Simulation summary

* cubic GdB6 in Pm-3m: rVV10 elastic tensor component C33 459 GPa, elastic tensor component C44 54.2 GPa, elastic tensor component C66 54.2 GPa [measured: C44 42 GPa (single crystal, 200 K, ultrasonic)]
* YbP in Fm-3m: PBE elastic tensor component C33 165 GPa, elastic tensor component C44 25.0 GPa, elastic tensor component C66 25.0 GPa [measured: C44 62 GPa (NaCl structure, single crystal, Brillouin scattering)]
* 1T-TiSe2: OFR2 elastic tensor component C33 30.4 GPa, elastic tensor component C44 11.3 GPa, elastic tensor component C66 44.1 GPa [measured: C33 39 GPa (trigonal, single crystal, inelastic neutron scattering), C44 14.3 GPa, C66 39 GPa (trigonal, single crystal, inelastic neutron scattering)]
* α-BiFeO3: PBE+D3 elastic tensor component C33 137 GPa, elastic tensor component C44 34.7 GPa, elastic tensor component C66 43.7 GPa [measured: C44 40 GPa (by acoustic pump-probe spectroscopy, on a single crystal)]